Q: What does HSE06 give for cubic Ga4As3Bi (P-43m, No. 215)?
A: The theoretical band gap Eg is 0.27 eV.

Q: What does HSE06 give for rhombohedral In2Ga3Al2P7 (indium gallium aluminum phosphide) (R3m, No. 160)?
A: The theoretical band gap Eg is 1.89 eV.

Q: What does PBEsol give for orthorhombic Al6AsSb5 (Pmm2, No. 25)?
A: The bulk modulus K is 56 GPa.

Q: What does optB86b-vdW give for triclinic C9H5F3MoO3 (P1, No. 1) (remark: doubtful)?
A: The electron band mass is 8.56 m_0.

Task: estimate the LAK result for rhombohedral Mg2LuSbO6 (R3, No. 146) (on the lattice of Mg2ScSbO6).
Answer: harmonic average of the effective mass of holes over crystal directions 2.962 m_0

Task: estimate the PBEsol result for In4Al2Sb3As3 (P-4m2) (+2.4% biaxial strain in the (001) plane, other dimensions held).
Answer: E_strain 11.62 meV per atom and mean in-plane stress (negative in compression) 2.509 GPa

Task: estimate the PBEsol result for CsKMoBr6 (F-43m).
Answer: bulk modulus K 13 GPa

Q: What does vdW-DF-cx give for tetragonal CuMg2GaTe4 (copper magnesium gallium telluride) (I-42m, No. 121)?
A: The harmonic average of the effective mass of holes over crystal directions is 0.395 m_0.

Task: estimate the rev-vdW-DF2 result for monoclinic AlB2N3 (Cm, No. 8) (at 1.5 GPa).
Answer: electron band mass 0.91 m_0

Task: estimate the HSEsol result for tetragonal Pd-Ag compound Pd3Ag2 (P4/mmm, No. 123) (+2% biaxial strain in the (001) plane) (remark: doubtful).
Answer: average DOS within approximately ±0.2 eV of the Fermi level 0.485 states/eV per atom and E_strain 4.889 meV per atom

Q: What does optB88-vdW give for monoclinic PbGe2Cl6 (C2/m, No. 12) (-1% uniaxial strain along [100])?
A: The harmonic average of the effective mass of holes over crystal directions is 2.531 m_0.

Q: What does HSE12s give for monoclinic Co-Cu-Al compound Co2CuAl4 (C2/m, No. 12)?
A: The average DOS within approximately ±0.2 eV of the Fermi level is 0.257 states/eV per atom, the electron spin polarization in an energy window around EF is -17.34 % and the largest atomic spin magnetic moment is 1.796 μ_B.

Task: estimate the r2SCAN result for tetragonal Mg-Co-Ag-In compound MgCoAgIn (P-42m, No. 111).
Answer: net magnetization 0.37 Bohr magnetons per atom

Q: What does HSE06 give for rhombohedral antimony sulfide (Sb2S3) (R-3c, No. 167) (remark: doubtful: it relaxed to a cell whose proportions differ from the given one's by over 8%)?
A: The mean atomic volume is 29.2 Å³/atom.
As measured, Sb2S3 (Pnma) has a volume of 24.22 Å³/atom (128 K, diffraction).

Q: What does PBEsol give for hexagonal Mg-Ni-Pd-Ga compound Mg3Ni2PdGa3 (P-6, No. 174) (+2% uniaxial strain along [11-20])?
A: The mean atomic volume is 15.0 Å³/atom.

Q: What does PBEsol give for orthorhombic Zr-Rh-Pd-Cu compound ZrRhPdCu (Pmmm, No. 47)?
A: The polycrystalline transverse sound velocity is 2.925 km s⁻¹ and the Debye temperature ΘD from the average sound velocity is 396.6 K.

Q: What does WC give for orthorhombic ZrNb3MoN5 (zirconium niobium molybdenum nitride) (Imm2, No. 44)?
A: The average DOS within approximately ±0.2 eV of the Fermi level is 0.345 states/eV per atom.

Task: estimate the PBEsol result for orthorhombic lutetium fluoride (LuF3) (Pmmn, No. 59) (on the lattice of LaF3).
Answer: nearest-neighbor distance averaged over all atoms 2.276 angstrom and mean distance between the lutetium site and the 10 closest atoms 2.486 angstrom

Q: What does r2SCAN give for VRh (P4/mmm)?
A: The lattice parameter a is 2.723 angstrom, the c-axis length is 3.626 angstrom, the density is 9.499 g cm⁻³ and the nearest-neighbor distance averaged over all atoms is 2.645 angstrom.
As measured, it has a = 2.749, c = 3.595 Å (diffraction).

Q: What does HSE06 give for tetragonal AgCuAl2S4 (silver copper aluminum sulfide) (I-42m, No. 121) (at 5 GPa)?
A: The theoretical smallest valence-to-conduction band gap at the same k-point is 2.876 eV and the harmonic average of the effective mass of holes over crystal directions is 0.619 m_0.

Q: What does PBEsol give for cubic Ca-In compound CaIn3 (Pm-3m, No. 221) (remark: doubtful)?
A: The average DOS within approximately ±0.2 eV of the Fermi level is 0.475 states/eV per atom and the ⟨vF⟩ is 8.219 10⁵ m/s.

Q: What does HSE06 give for tetragonal germanium diselenide (GeSe2) (I-42d, No. 122) (at 2 GPa)?
A: The lattice parameter a is 5.674 angstrom, the c-axis length is 9.693 angstrom, the density is 4.907 g cm⁻³, the nearest-neighbor distance averaged over all atoms is 2.356 angstrom, the shortest Se nearest-neighbour distance is 2.356 angstrom and the longest Se–neighbour distance in the first coordination sphere is 2.356 angstrom.
Measurements on GeSe2 (I-42d) at ambient pressure find a = 5.731, c = 9.691 Å (powder X-ray diffraction). Measurements on GeSe2 (orthorhombic) at ambient pressure find a density of 4.345 g/cm³.

Q: What does r2SCAN give for monoclinic Au-Sn-Bi compound AuSnBi (C2, No. 5)?
A: The density is 10.68 g cm⁻³, the nearest-neighbor distance averaged over all atoms is 2.792 angstrom, the lattice parameter a is 6.822 angstrom, the cell parameter along the b axis is 7.172 angstrom, the c-axis length is 7.411 angstrom and the conventional unit cell angle β is 115.9 °.

Task: estimate the GFN1-xTB (tight binding) result for cubic Ga4As3N (Pm-3m, No. 221).
Answer: polycrystalline longitudinal sound velocity 4.300 km s⁻¹, polycrystalline transverse sound velocity 2.181 km s⁻¹ and Debye temperature ΘD from the average sound velocity 280.9 K

Task: estimate the PBEsol result for tetragonal Zr2FeIr2CoAl2 (P-4m2, No. 115) (+0.5% uniaxial strain along [001]).
Answer: lattice parameter a 4.346 angstrom, c-axis length 6.204 angstrom, density 10.42 g cm⁻³, nearest-neighbor distance averaged over all atoms 2.669 angstrom, shortest Fe nearest-neighbour distance 2.668 angstrom and longest Fe–neighbour distance in the first coordination sphere 2.668 angstrom

Q: What does r2SCAN+SOC give for tetragonal V-Al-Sn compound V4AlSn (I422, No. 97) (on the lattice of Ta4AlSn)?
A: The average DOS within approximately ±0.2 eV of the Fermi level is 0.815 states/eV per atom.

Q: What does DD-RSH-CAM+SOC give for tetragonal Ba2ZrO2Se2 (I4/mmm, No. 139)?
A: The theoretical band gap Eg is 2.88 eV.

Q: What does r2SCAN+SOC give for cubic NaAu3MnTe4 (sodium gold manganese telluride) (P-43m, No. 215)?
A: The net magnetization is 0.38 Bohr magnetons per atom.

Task: estimate the PBEsol result for trigonal SrNiPdSi (strontium nickel palladium silicide) (P-3m1, No. 164).
Answer: mean atomic volume 19.4 Å³/atom

Q: What does rVV10 give for triclinic C4H8N2O2Se (P-1, No. 2) (+1% biaxial strain in the (010) plane, other dimensions held) (remark: doubtful)?
A: The harmonic average of the effective mass of holes over crystal directions is 3.538 m_0.

Q: What does r2SCAN give for Sr2Ag2PSb (P-6m2) (at 2 GPa)?
A: The mean atomic volume is 25.1 Å³/atom.

Q: What does HSE06 give for hexagonal dicobalt germanide (Co2Ge) (P-62m, No. 189) (remark: doubtful: the cell isn't fully relaxed)?
A: The mean atomic volume is 13.0 Å³/atom.